Calculated properties

compound, symmetry, case, theory, remark, result, experimental value
SnGeSi4O12, "C2, monoclinic", -, TPSS, doubtful: it includes the strain energy of another functional's geometry, excess enthalpy over a mechanical mixture of C2 GeSi2O6 and C2 SnSi2O6 4.587 meV/atom, -
Fe2CoMn2, "I4mm, tetragonal", "Pd_{Mn} (8-fold site), 1 in 10", GGA-PBEsol, -, length of lattice vector a 2.772 Å; c-axis lattice parameter 14.32 Å; average of the 8 shortest interatomic distances from the doping site 2.525 Å; ΔV_atom/V_atom 0.868 %, -
HfTiS6, Pm, "sheet, 1 layer", LDA, doubtful: it includes the strain energy of another functional's geometry, enthalpy of formation -1.32 eV per atom, -
HfSnSi2O8, "Immm, orthorhombic", -, GGA-PBEsol, -, m_h* (harmonic average over directions) 1.543 mₑ; excess enthalpy over a mechanical mixture of Cmmm SnSiO4 and Cmmm HfSiO4 6.900 meV/atom, -
Ba3SnRu2O9, P-3m1, -, GGA-PBEsol, -, net magnetic moment μ 0.26 μB per atom, -
InGaAsSb(11-20), "R3m, rhombohedral", 6.6 Å film, GGA-PBE, -, ionisation energy 4.77 eV, -
WO2, "P21/c, monoclinic", -, GGA-PBEsol, -, average volume per atom 9.9 Å³/atom, volume 11.09 Å³/atom (diffraction)
Ni3GeSi2, Pmmn, -, GGA-PBE, -, compression modulus 158 GPa, -
Bi2Sb2Se3Te3, "Cm, monoclinic", -, PBE+D3(BJ), -, enthalpy of formation -0.23 eV per atom, -
KInSn, F-43m, "neutral K-on-In antisite, 24-atom cell, from the pure elements", optB88-vdW, doubtful: it includes the strain energy of another functional's geometry, energy of formation 1.12 eV, -
ZrSn2Se6, C2/m, "sheet, 1 layer", PBE+D3(BJ), -, cleavage energy 0.37 J/m², -
Nb3CN2, "P-6m2, hexagonal", -, GGA-PBE, without LO-TO splitting, maximum zone-center phonon frequency (no LO-TO splitting) 653 1/cm, -
ZrTiN2, Pmmn, "(010) surface, 8.8 Å film", LDA (VWN), -, density of electronic states g(E) within roughly 0.2 eV on either side of the Fermi level 0.426 states/eV per atom, -
AlGa7P2As6, "Cm, monoclinic", -, GGA-PBEsol, -, average bond length from Ga to its 4 closest atoms 2.428 Å; average bond length from Al to its 4 closest atoms 2.429 Å, -
Ir2Al9(001), "P21/c, monoclinic", 13.1 Å film, r²SCAN, -, work function 4.44 eV, -
PdCo3Ni3AgIn4, "Pm, monoclinic", -, GGA-PBEsol, -, net magnetic moment μ 0.35 μB per atom, -
orthorhombic PtSi, Pnma, -, PET-MAD-S 1.6 (machine-learned potential), -, enthalpy of formation -0.69 eV per atom, formation enthalpy -120 kJ/mol (298.15 K)
PdNi4(10-11), "R-3m, rhombohedral", 8.8 Å film, GGA-PBEsol, -, E_surf 2.26 J/m², -
wurtzite AlSb(11-20), -, 6.5 Å film, GGA-PBEsol, -, average nearest-neighbor distance 2.653 Å; extent of the slab's atomic coordinates along the surface normal 4.839 Å; shortest nearest-neighbor distance 2.633 Å, -
W2Mo2S3Se5, P3m1, "In substituting for W (next to 6 Se), 1 in 6", PBE+D3(BJ), -, substitutional energy 4.24 eV, -
InGaSSe, "R3m, rhombohedral", "sheet, 2 layers", LDA, -, cleavage energy 0.16 J/m², -
AgHF2, R-3m, "(10-10) surface, 6.7 Å film", r²SCAN, -, ionisation energy 6.48 eV, -
Ni2CdPb, "P-6m2, hexagonal", -, GGA-PBEsol, -, density of electronic states g(E) within roughly 0.4 eV on either side of the Fermi level 0.575 states/eV per atom, -
B4N3P(010), "Cm, monoclinic", 6.5 Å film, GGA-PBEsol, -, ionisation energy 5.09 eV, -
MnHg2S3, "I-4m2, tetragonal", "Se_{S} (next to 2 Hg and 2 Mn), 1 in 12", GGA-PBEsol, -, calculated gap between the highest occupied and lowest unoccupied levels 0.000 eV, -
NiCu2(010), "Immm, orthorhombic", 14.1 Å film, vdW-DF-cx, -, calculated energy band gap 0.00 eV, -
InGaPAs, "Pmc21, orthorhombic", -, PET-MAD-S 1.6+D3(BJ) (machine-learned potential), -, average volume per atom 23.8 Å³/atom, -
rock-salt ZrN, Fm-3m, "(001) surface, 18.2 Å film", GGA-PBE, -, work function 2.29 eV, ZrN (Fm-3m): work function 3.9 eV
RuCoNi(11-20), "P3m1, trigonal", 5.2 Å film, MACE-MPA-0 (machine-learned potential), -, E_surf 2.38 J/m², -
IrNiSi2(100), "Pmn21, orthorhombic", 5.2 Å film, PET-OMAD-S (machine-learned potential), -, E_surf 2.14 J/m², -
Fe3CoNi3(100), "Imm2, orthorhombic", 3.7 Å film, MACE-MPA-0 (machine-learned potential), -, E_surf 2.28 J/m², -
TiO2, Pnma, "(001) surface, 4.5 Å film", GGA-PBEsol, -, electron affinity (EA) 4.19 eV, TiO2 (phase not stated): electron affinity 3.9 eV